DFT results

We ran PET-OMat-S (machine-learned potential) on Al4CoNiRh2 (P4mm) and found that its cell volume per atom is 12.7 Å3/atom.
When AgPt2 (Cmcm) is calculated with DFT-r2SCAN, the cell volume per atom is 15.8 Å3/atom.
When strontium fluorosilicate (R-3) is calculated with DFT-PBEsol, the cell volume per atom is 15.1 Å3/atom.
When Ta3B2 (P4/mbm) (-3% biaxial strain in the (110) plane) is calculated with DFT-r2SCAN, the cell volume per atom is 12.1 Å3/atom.
When PdPtSi4V6 (Pm) (-3% [010] uniaxial strain) is calculated with PET-OMat-S (machine-learned potential), the cell volume per atom is 13.6 Å3/atom.
We ran DFT-PBEsol on Ca2InO6W (Fm-3m) and found that its cell volume per atom is 13.0 Å3/atom.
We ran WC on InAlS3 (R3c) (+2% biaxial strain in the (0001) plane) and found that its cell volume per atom is 19.8 Å3/atom.
When MoNbTe4 (Amm2) is calculated with rev-vdW-DF2, the cell volume per atom is 26.0 Å3/atom.
We ran MACE-MPA-0 (machine-learned potential) on AlCrLa2O6 (P4/mmm) (remark: not the ground state) and found that its cell volume per atom is 11.6 Å3/atom.
When Au6BiNi (P4/mmm) is calculated with PET-OMat-S (machine-learned potential), the cell volume per atom is 18.6 Å3/atom.
When As2SSc3 (P-3m1) is calculated with PET-MAD-S 1.6 (machine-learned potential), the cell volume per atom is 19.6 Å3/atom.
We ran rev-vdW-DF2 on arsenous chloride (R-3) (under an applied pressure of 6 GPa) and found that its cell volume per atom is 21.3 Å3/atom.
In experiments on unstrained S (Fddd), the volume is 25.76 Å³/atom (298 K, diffraction). We ran r2SCAN+D3(BJ) on sulphur (P3221) (+0.5% [0001] uniaxial strain) and found that its cell volume per atom is 23.9 Å3/atom.
We ran DFT (LDA) on Li4HF3 (Pm-3m) (+1.5% uniaxial strain along [111]) and found that its cell volume per atom is 7.8 Å3/atom.
We ran MACE-MPA-0 (machine-learned potential) on AlLu2NbO7 (Cm) (+1.6% biaxial strain parallel to (001)) and found that its cell volume per atom is 14.6 Å3/atom.
We ran DFT-r2SCAN on Nb3Pt8W (Immm) and found that its cell volume per atom is 16.0 Å3/atom.
When HfSe6TiZr (Cm) is calculated with HSE06+D3, the cell volume per atom is 24.5 Å3/atom.
We ran DFT-PBEsol on Ti5Cr3C2N2 (C2) and found that its cell volume per atom is 11.5 Å3/atom.
We ran TPSSh on YSc4GaN6 (P3m1) and found that its cell volume per atom is 11.6 Å3/atom.
When Au4In (I4/m) is calculated with DFT-r2SCAN, the cell volume per atom is 18.2 Å3/atom.
When TiMo5 (Cmmm) is calculated with SevenNet-l3i5 (machine-learned potential), the cell volume per atom is 15.9 Å3/atom.
We ran DFT-r2SCAN on HfSiGe2O8 (C2/m) (C2/m order with 33% unlike pairs) and found that its cell volume per atom is 9.8 Å3/atom.
When AgNi3SbSn2 (Cm) (under an applied pressure of 16 GPa) is calculated with WC, the cell volume per atom is 15.4 Å3/atom.
We ran DFT-HSE06 on CdMg5S5Se (P3m1) and found that its cell volume per atom is 23.7 Å3/atom.